Simulation summary

DFT (PBE) run on tetragonal GeScSbTe4 [I-4m2], +0.75% [001] uniaxial strain finished: unit-cell edge length a = 6.022 Å, cell length c = 12.11 Å, density = 5.668 g/cm3, mean nearest-neighbour (NN) spacing = 2.974 Å, smallest first-neighbour distance of tellurium = 2.946 Å, maximum first-shell bond length around tellurium = 3.068 Å
DFT (PBEsol) run on SiV2MoO10, sheet finished: unit-cell edge length a = 6.173 Å, mean nearest-neighbour (NN) spacing = 1.667 Å, separation of the outermost nuclei along the surface normal = 6.022 Å, smallest first-neighbour distance of silicon = 1.657 Å, maximum first-shell bond length around silicon = 1.657 Å
r2SCAN+D3(BJ) run on Mo4Se5S3 [Cm] finished: unit-cell edge length a = 11.26 Å, unit cell dimension b = 6.505 Å, cell length c = 7.452 Å, density = 6.194 g/cm3, mean nearest-neighbour (NN) spacing = 2.452 Å, β (conventional cell) = 120.7 °
DFT (PBEsol) run on trigonal TaSiC2 [P3m1] finished: unit-cell edge length a = 3.214 Å, cell length c = 10.88 Å, density = 7.950 g/cm3, mean nearest-neighbour (NN) spacing = 1.960 Å, smallest first-neighbour distance of carbon = 1.878 Å, maximum first-shell bond length around carbon = 2.150 Å
r2SCAN meta-GGA run on β-NaS, (0001) biaxial strain, ε = +1% finished: unit-cell edge length a = 4.487 Å, cell length c = 10.14 Å, density = 2.068 g/cm3, mean nearest-neighbour (NN) spacing = 2.520 Å, smallest first-neighbour distance of sulfur = 2.151 Å, maximum first-shell bond length around sulfur = 2.151 Å; vs experiment: unstrained NaS (β, Li2O2 type, P63/mmc): a = 4.494, c = 10.228 Å (X-ray diffraction), density = 2.05 g/cm³
DFT (PBEsol) run on tetragonal NiCuAl2 [P4/mmm], +1% [001] uniaxial strain finished: unit-cell edge length a = 2.873 Å, cell length c = 5.946 Å, density = 5.962 g/cm3, mean nearest-neighbour (NN) spacing = 2.498 Å, smallest first-neighbour distance of copper = 2.558 Å, maximum first-shell bond length around copper = 2.973 Å
rev-vdW-DF2 run on trigonal ordered W0.5Mo0.5SeTe [P3m1], +0.75% [11-20] uniaxial strain finished: unit-cell edge length a = 3.421 Å, cell length c = 13.57 Å, density = 8.331 g/cm3, mean nearest-neighbour (NN) spacing = 2.612 Å, smallest first-neighbour distance of tungsten = 2.560 Å, maximum first-shell bond length around tungsten = 2.729 Å
DFT (PBE) run on wurtzite AlSb, (0001) biaxial strain, ε = +1.2% finished: unit-cell edge length a = 4.447 Å, cell length c = 7.195 Å, density = 4.008 g/cm3, mean nearest-neighbour (NN) spacing = 2.710 Å, smallest first-neighbour distance of antimony = 2.710 Å, maximum first-shell bond length around antimony = 2.717 Å; vs experiment: unstrained AlSb (cubic, F-43m): density = 4.26 g/cm³ (298 K)
DFT (PBE) run on trigonal ordered Cd0.5Zn0.5S0.5Se0.5 [P3m1] finished: unit-cell edge length a = 4.120 Å, cell length c = 6.759 Å, density = 4.827 g/cm3, mean nearest-neighbour (NN) spacing = 2.442 Å, smallest first-neighbour distance of cadmium = 2.550 Å, maximum first-shell bond length around cadmium = 2.677 Å
DFT (PBE) run on KMoTl2F6 [Fm-3m] finished: unit-cell edge length a = 9.199 Å, density = 5.613 g/cm3, mean nearest-neighbour (NN) spacing = 2.351 Å; vs experiment: a = 8.977 Å (diffraction), density = 6 g/cm³ (elpasolite, powder)
rev-vdW-DF2 run on trigonal NbBiCl [P3m1] finished: unit-cell edge length a = 3.254 Å, cell length c = 7.661 Å, density = 7.972 g/cm3, mean nearest-neighbour (NN) spacing = 2.708 Å
DFT (PBEsol) run on Co2Ni3Si10 [I4/mmm], -1.5% biaxial strain in the (001) plane finished: unit-cell edge length a = 3.719 Å, cell length c = 27.17 Å, density = 5.079 g/cm3, mean nearest-neighbour (NN) spacing = 2.290 Å, smallest first-neighbour distance of silicon = 2.279 Å, maximum first-shell bond length around silicon = 2.757 Å
DFT (PBEsol) run on rhombohedral ordered Cd0.5Zn0.5S [R3m] finished: unit-cell edge length a = 3.940 Å, cell length c = 39.23 Å, density = 4.570 g/cm3, mean nearest-neighbour (NN) spacing = 2.391 Å
PBE+D3(BJ) run on trigonal WNbS3Te [P3m1], (0001) biaxial strain, ε = +1.6% finished: unit-cell edge length a = 3.282 Å, cell length c = 12.61 Å, density = 7.069 g/cm3, mean nearest-neighbour (NN) spacing = 2.494 Å, smallest first-neighbour distance of tungsten = 2.436 Å, maximum first-shell bond length around tungsten = 2.437 Å
DFT (PBEsol) run on rhombohedral AgCuCl2 [R-3m], under 4 GPa pressure finished: unit-cell edge length a = 3.478 Å, cell length c = 19.22 Å, density = 5.997 g/cm3, mean nearest-neighbour (NN) spacing = 2.510 Å, smallest first-neighbour distance of copper = 2.446 Å, maximum first-shell bond length around copper = 2.446 Å
r2SCAN meta-GGA run on InScO3 [P3m1], -2.4% biaxial strain in the (11-20) plane finished: unit-cell edge length a = 3.344 Å, cell length c = 5.820 Å, density = 5.979 g/cm3, mean nearest-neighbour (NN) spacing = 2.104 Å, smallest first-neighbour distance of oxygen = 2.002 Å, maximum first-shell bond length around oxygen = 2.896 Å
DFT (PBEsol) run on monoclinic ordered Hf0.5Ti0.5Si0.5Ge0.5 [Pm], (001) biaxial strain, ε = -1% finished: unit-cell edge length a = 5.118 Å, unit cell dimension b = 3.641 Å, cell length c = 7.324 Å, density = 8.478 g/cm3, mean nearest-neighbour (NN) spacing = 2.529 Å, smallest first-neighbour distance of hafnium = 2.598 Å
rev-vdW-DF2 run on tetragonal LiSbO2 [P4mm], -0.8% [110] uniaxial strain finished: unit-cell edge length a = 3.777 Å, cell length c = 4.109 Å, density = 4.553 g/cm3, mean nearest-neighbour (NN) spacing = 1.992 Å, smallest first-neighbour distance of antimony = 2.103 Å, maximum first-shell bond length around antimony = 2.103 Å
DFT (PBEsol) run on tetragonal Pb3Sn2O7 [I4/mmm] finished: unit-cell edge length a = 4.080 Å, cell length c = 20.80 Å, density = 9.315 g/cm3, mean nearest-neighbour (NN) spacing = 2.170 Å, smallest first-neighbour distance of oxygen = 2.040 Å, maximum first-shell bond length around oxygen = 2.062 Å
PBE+U run on monoclinic FeI2O6 [P2_1] finished: unit-cell edge length a = 5.559 Å, unit cell dimension b = 5.413 Å, cell length c = 9.622 Å, β (conventional cell) = 90.80 °
DFT-LDA run on monoclinic ordered Sn0.25Si0.25Ge0.5 [Cm] finished: unit-cell edge length a = 21.15 Å, unit cell dimension b = 4.081 Å, cell length c = 7.075 Å, density = 5.053 g/cm3, mean nearest-neighbour (NN) spacing = 2.442 Å, β (conventional cell) = 109.4 °
PBE+U run on Na3VS2O9 [P21/m] finished: unit-cell edge length a = 6.536 Å, unit cell dimension b = 6.616 Å, cell length c = 9.454 Å, β (conventional cell) = 109.5 °
DFT (PBE) run on orthorhombic Ta4Cr3Pt5 [Amm2] finished: unit-cell edge length a = 8.046 Å, unit cell dimension b = 5.218 Å, cell length c = 8.956 Å
DFT (PBEsol) run on Sn3ZnO4, two-dimensional crystal finished: unit-cell edge length a = 4.010 Å, unit cell dimension b = 7.277 Å, mean nearest-neighbour (NN) spacing = 2.086 Å, separation of the outermost nuclei along the surface normal = 2.391 Å, smallest first-neighbour distance of tin = 2.192 Å, maximum first-shell bond length around tin = 2.265 Å